First-principles data

Calculations on ordered Sn₀.₅Ge₀.₅S₀.₂₅Se₀.₇₅ in R3m with r²SCAN (remark: without LO-TO splitting) yield a highest phonon wavenumber at q = 0 (without LO–TO splitting) of 242 cm^-1.
Calculations on CSi5 in C2/m with MACE-MPA-0 (machine-learned potential) (remark: doubtful: it relaxed to a cell whose proportions differ from the given one's by over 8%; without LO-TO splitting) yield a highest phonon wavenumber at q = 0 (without LO–TO splitting) of 605 cm^-1.
Calculations on Al1 Ba1 Si1 Sr1 Zn2 in P3m1 with GGA-PBEsol (remark: without LO-TO splitting) yield a highest phonon wavenumber at q = 0 (without LO–TO splitting) of 267 cm^-1.
Calculations on RbCdBiI6 in P312 (at 1.5 GPa) with r²SCAN (remark: without LO-TO splitting) yield a highest phonon wavenumber at q = 0 (without LO–TO splitting) of 135 cm^-1.
With MACE-MPA-0 (machine-learned potential), we obtain for Hf1 Pd5 in Cmmm (remark: without LO-TO splitting) a highest phonon wavenumber at q = 0 (without LO–TO splitting) of 187 cm^-1.
With rVV10, we obtain for S4 Se2 Sn3 in P3m1 (remark: without LO-TO splitting) a highest phonon wavenumber at q = 0 (without LO–TO splitting) of 314 cm^-1.
With PET-OMat-S (machine-learned potential), we obtain for Ag1 Al1 Ni1 in Cmcm (remark: doubtful: this method may have relaxed the cell to another structure than the given one; without LO-TO splitting) a highest phonon wavenumber at q = 0 (without LO–TO splitting) of 318 cm^-1.
With HSE, we obtain for Hf2 Nb1 Sn1 in P4/mmm (remark: without LO-TO splitting) a highest phonon wavenumber at q = 0 (without LO–TO splitting) of 194 cm^-1.
Calculations on CaGa2Se4 in P-42m with PET-OMAD-S+D3(BJ) (machine-learned potential) (remark: without LO-TO splitting) yield a highest phonon wavenumber at q = 0 (without LO–TO splitting) of 280 cm^-1.
Calculations on S2 Se4 Ti1 Zr2 in P3m1 with rVV10 (remark: without LO-TO splitting) yield a highest phonon wavenumber at q = 0 (without LO–TO splitting) of 312 cm^-1.
Calculations on wolframite-type NiMoO4 in P2/c (-3% biaxial strain in the (001) plane) with MACE-MPA-0+D3(BJ) (machine-learned potential) (remark: not the ground state; without LO-TO splitting) yield a highest phonon wavenumber at q = 0 (without LO–TO splitting) of 848 cm^-1. Experiment gives unstrained NiMoO4 (P2/c) a highest zone-centre phonon of 852 cm⁻¹ (polycrystal, 295 K, Raman spectroscopy).
Calculations on Ge2 La2 Nb1 Ti1 in P-4m2 (biaxial ε∥ = -1%, (001) plane) with HSE (remark: without LO-TO splitting) yield a highest phonon wavenumber at q = 0 (without LO–TO splitting) of 279 cm^-1.
With r²SCAN, we obtain for Ba1 Cl6 Ni1 Zn1 in P312 (remark: without LO-TO splitting) a highest phonon wavenumber at q = 0 (without LO–TO splitting) of 274 cm^-1.
With r²SCAN, we obtain for calcium zinc oxysulfide in P6₃mc (ε = +1.5% along [11-20], all other strain components zero) (remark: without LO-TO splitting) a highest phonon wavenumber at q = 0 (without LO–TO splitting) of 613 cm^-1.
Calculations on Zr2IrNi3 in R-3m with SevenNet-0 (machine-learned potential) (remark: without LO-TO splitting) yield a highest phonon wavenumber at q = 0 (without LO–TO splitting) of 295 cm^-1.
Calculations on ordered AlP₀.₅As₀.₃₇₅Sb₀.₁₂₅ in P3m1 (ε = -2.25% along [11-20], all other strain components zero) with SevenNet-0 (machine-learned potential) (remark: without LO-TO splitting) yield a highest phonon wavenumber at q = 0 (without LO–TO splitting) of 425 cm^-1.
With PET-OMat-S (machine-learned potential), we obtain for ordered In₀.₂₅Ga₀.₇₅As₀.₅Sb₀.₅ in R3m (remark: without LO-TO splitting) a highest phonon wavenumber at q = 0 (without LO–TO splitting) of 240 cm^-1.
Calculations on Cs2AuAs in Cmcm (at 4 GPa) with r²SCAN (remark: without LO-TO splitting) yield a highest phonon wavenumber at q = 0 (without LO–TO splitting) of 224 cm^-1.
Calculations on CdAl4As4Te in R3m (on the lattice of CdAl4P4Te) with GGA-PBEsol (remark: without LO-TO splitting) yield a highest phonon wavenumber at q = 0 (without LO–TO splitting) of 397 cm^-1.
With HSE, we obtain for Ag1 Cd1 La1 Sb2 in P3m1 (at 1 GPa) (remark: without LO-TO splitting) a highest phonon wavenumber at q = 0 (without LO–TO splitting) of 145 cm^-1.
Calculations on Cu4 Hf1 Zn1 in F-43m with HSE (remark: without LO-TO splitting) yield a highest phonon wavenumber at q = 0 (without LO–TO splitting) of 337 cm^-1.
With r²SCAN, we obtain for Sc3Cu2Zn in P4/mmm (+0.5% uniaxial strain along [110]) (remark: without LO-TO splitting) a highest phonon wavenumber at q = 0 (without LO–TO splitting) of 240 cm^-1.
Calculations on Cd1 Cu2 Se1 Si1 Te3 in Cm (under uniaxial strain of -2% in the [100] direction) with HSE (remark: without LO-TO splitting) yield a highest phonon wavenumber at q = 0 (without LO–TO splitting) of 390 cm^-1.
With PET-OMAD-S (machine-learned potential), we obtain for AlB2-type ScB2 in P6/mmm (remark: without LO-TO splitting) a highest phonon wavenumber at q = 0 (without LO–TO splitting) of 767 cm^-1.